Computed values

r²SCAN run on Sc2GeSe (space group Cmcm) finished: V/N = 19.8 Å3/atom
r²SCAN run on CsMnF6 (space group R-3m) (remark: doubtful) finished: V/N = 17.0 Å3/atom
r²SCAN+D3(BJ) run on Sb3Se4 (space group R-3m), under uniaxial strain of -2.4% in the [11-20] direction finished: V/N = 27.3 Å3/atom
r²SCAN run on Cs3RhF6 (space group R-3) finished: V/N = 21.3 Å3/atom
HSE06 run on TaRh2Co (space group Ama2) (remark: doubtful: the cells may be in different spin or electronic states, so their differences needn't come from the stated change) finished: V/N = 13.5 Å3/atom
MACE-MPA-0 (machine-learned potential) run on RhPt8 (space group I4/mmm), under uniaxial strain of +0.75% in the [001] direction finished: V/N = 15.6 Å3/atom
PBEsol run on Sc4BiSe3 (space group Pmmm) finished: V/N = 21.3 Å3/atom
r²SCAN run on wolframite InTaO4 (space group P2/c), +2% biaxial strain in the (010) plane finished: V/N = 12.4 Å3/atom; vs observed: unstrained InTaO4 (P2/c): volume = 11.98 Å³/atom (diffraction)
rVV10 run on C7H10O5 (space group P21), at a pressure of 3 GPa finished: V/N = 7.6 Å3/atom; vs observed: C7H10O5 (P21) at ambient pressure: volume = 9.03 Å³/atom (100 K, diffraction)
r²SCAN+D3(BJ) run on Ge2H6Zn (space group P21/c) finished: V/N = 13.2 Å3/atom
PBEsol run on bcc chromium metal, -0.5% (001) biaxial strain finished: V/N = 11.1 Å3/atom; vs observed: unstrained Cr (Im-3m): volume = 11.99 Å³/atom (diffraction)
SOGGA run on InSnSb (space group R3m) finished: V/N = 28.0 Å3/atom
PBEsol run on WMoO6 (space group P3m1) finished: V/N = 14.0 Å3/atom
PET-OMat-S (machine-learned potential) run on α-tungsten monoboride finished: V/N = 10.5 Å3/atom; vs observed: volume = 10.27 Å³/atom (diffraction)
PBEsol run on GaBiO (space group R-3m) finished: V/N = 17.9 Å3/atom
PBEsol run on ScCuPb (space group P-62m), -0.8% (10-10) biaxial strain finished: V/N = 19.3 Å3/atom